KNaV4O9·2H2O (C2/c): calculated and measured properties

Volume: calculated: r2SCAN+U 12.74 Å³/atom | experiment: 12.74 Å³/atom (293 K, diffraction)